Computed values

orthorhombic AuLaSrSe3 (No. 62) was studied in r2SCAN+rVV10, where its mean atomic volume equals 26.9 Å^3/atom.

Within r2SCAN+rVV10, triclinic C2H4CuN8O2 (No. 2) is found to have a mean atomic volume of 9.4 Å^3/atom. Experiment gives it a volume of 9.86 Å³/atom (173 K, diffraction).

CrTiAsO6 (P-31c) was studied in r2SCAN+U, where its mean atomic volume equals 9.8 Å^3/atom.

monoclinic PtPd12Ni5 (No. 12) was studied in r2SCAN, where its mean atomic volume equals 14.0 Å^3/atom.

Within r2SCAN+U, monoclinic nickel(II) aluminate (No. 8) is found to have a mean atomic volume of 9.3 Å^3/atom.

Within r2SCAN, tetragonal Ir4SrGe6 (No. 121) is found to have a mean atomic volume of 18.1 Å^3/atom.

monoclinic C2H10As2N2O4 (No. 15) was studied in r2SCAN+rVV10, where its mean atomic volume equals 9.6 Å^3/atom. When C2H10As2N2O4 (C2/c) is measured, the volume is 9.94 Å³/atom (293 K, diffraction).

orthorhombic Ir3Hf5Y2 (No. 36) was studied in r2SCAN, where its mean atomic volume equals 21.5 Å^3/atom.

Within r2SCAN+U, CoFeF5 (Immm) is found to have a mean atomic volume of 13.0 Å^3/atom.

Within r2SCAN, monoclinic AgHfO5P (No. 15) is found to have a mean atomic volume of 13.1 Å^3/atom.

orthorhombic AgPtY2 (No. 26) was studied in r2SCAN, where its mean atomic volume equals 23.2 Å^3/atom.

monoclinic Sn7Ag4Sr3 (No. 12) was studied in r2SCAN, where its mean atomic volume equals 26.2 Å^3/atom.

Within r2SCAN, Zr5C4O (Immm) is found to have a mean atomic volume of 12.9 Å^3/atom.

Al3Mo4Y2C3 i-MAX phase was studied in r2SCAN, where its mean atomic volume equals 15.0 Å^3/atom.

monoclinic Ba2O2F2 (No. 12) was studied in r2SCAN, where its mean atomic volume equals 18.0 Å^3/atom.

monoclinic C4H12CuN10O8 (No. 14) was studied in r2SCAN+rVV10, where its mean atomic volume equals 8.9 Å^3/atom. When C4H12CuN10O8 (P21/c) is measured, the volume is 9.42 Å³/atom (296 K, diffraction).